Calculated properties

DFT-PBEsol predicts that intermetallic TaWRh3Cu [R3m, No. 160] has an electronic density of states near the Fermi level (within about 0.2 eV) of 1.042 states/eV per atom.

DFT-PBE gives InGa2PAs2 [P3m1] (-3.6% uniaxial strain along [1-100]) an avg. transverse strain ε_T of 0.902 %.

DFT-PBEsol predicts that intermetallic Ag2AuSn [F-43m, No. 216] has a cell volume per atom of 18.5 A^3/atom.

DFT-PBEsol gives ScTe (scandium telluride) [P6_3/mmc, No. 194] (+2% uniaxial strain along [0001]) a cell volume per atom of 24.5 A^3/atom. Experiment gives unstrained ScTe (P63/mmc) a volume of 24.71 Å³/atom (293 K, diffraction).

DFT-PBEsol gives MoO2 [Pnnm] (on the lattice of MnO2) an electronic density of states near the Fermi level (within about 0.2 eV) of 0.578 states/eV per atom.

MACE-MPA-0 (machine-learned potential) gives PbGe9 (lead germanide) [R3m, No. 160] a stiffness matrix element C44 of 25.65 GPa, a Voigt-Reuss-Hill Poisson ratio ν_VRH of 0.292, a longitudinal sound velocity v_l (polycrystalline) of 4.252 km s⁻¹, a transverse acoustic velocity v_T in polycrystalline form of 2.303 km s⁻¹ and a Debye characteristic temperature from elastic data of 261.8 K.

SCAN gives LaBiRu2O6 (lanthanum bismuth ruthenium oxide) [R32, No. 155] (at 7.5 GPa) a net magnetic moment μ of 0.20 Bohr magnetons per atom.

B3LYP gives Na2TaNbO6 (sodium tantalum niobium oxide) [P4mm, No. 99] a calculated minimum direct energy gap of 4.127 eV.

DFT-PBEsol gives TaNbSe5 (tantalum niobium selenide) [Amm2, No. 38] (at 1.5 GPa) an electronic density of states near the Fermi level (within about 0.2 eV) of 0.583 states/eV per atom.

r2SCAN+rVV10 predicts that Hf2SnGeO8 [Immm, No. 71] (-2.4% biaxial strain in the (001) plane, other dimensions held) has an electron effective mass m* of 0.41 m₀.

PET-OMAD-S (machine-learned potential) gives Li2TaNbO6 (lithium tantalum niobium oxide) [R3, No. 146] (+1.5% biaxial strain in the (0001) plane) a total energy per atom referenced to zero strain of 4.805 meV/atom and a direction-averaged in-plane stress σ_ip (positive for tension) of 4.570 GPa.

rev-vdW-DF2 gives SnGeS2 [Pmn2_1, No. 31] a directional harmonic mean hole mass ⟨1/m_h*⟩⁻¹ of 0.317 m₀.

rSCAN predicts that L12 FePt3 (remark: not the ground state) has a net magnetic moment μ of 1.21 Bohr magnetons per atom. In experiments on Fe0.25Pt0.75 (alloy, Fm-3m), the saturation moment per atom is 0.94 μB (4.2 K, magnetization).

DFT-PBEsol gives SnSSe [Cc] an energy relative to the ordered I212121 structure of -0.380 meV/atom.

DFT-PBE predicts that intermetallic HfZr [P-3m1, No. 164] (on the lattice of ZrTi) has an electronic density of states near the Fermi level (within about 0.2 eV) of 0.870 states/eV per atom and an average Fermi velocity of 3.502 10⁵ m/s.

PET-MAD-S 1.6 (machine-learned potential) predicts that intermetallic PtNiAl2 [Pmn2_1, No. 31] (-1.5% uniaxial strain along [010]) has a total energy per atom referenced to zero strain of 1.090 meV/atom and an axial stress under uniaxial loading (tensile positive) of -1.746 GPa.